DFT (r2SCAN) predicts that NiAg7 (Fm-3m, cubic) has a bulk resistivity at room temperature of 3.1 μΩ·cm.

DFT (PBEsol) predicts that LuY4 (I4/m) (on the lattice of LaY4) has a bulk resistivity at room temperature of 46.4 μΩ·cm.

DFT (r2SCAN) predicts that Nb3Mo5 (Amm2, orthorhombic) has a bulk resistivity at room temperature of 5.3 μΩ·cm.

DFT (r2SCAN) predicts that YSc2 (R-3m, rhombohedral) (remark: doubtful) has a bulk resistivity at room temperature of 104.7 μΩ·cm.

DFT (PBEsol) gives NbAs (P4/nmm) a bulk resistivity at room temperature of 23.8 μΩ·cm. Experiment gives NbAs (I41md) a resistivity of 281 μΩ cm (polycrystal, 300 K, four-probe).

DFT (PBEsol) predicts that TiNbAl2 (P4/mmm, tetragonal) has a bulk resistivity at room temperature of 20.5 μΩ·cm.

DFT (r2SCAN) predicts that Ti3Si2 (P4/mbm) has a bulk resistivity at room temperature of 31.6 μΩ·cm.

DFT (PBEsol) gives Ir3Cu (P4/mmm, tetragonal) a bulk resistivity at room temperature of 5.8 μΩ·cm.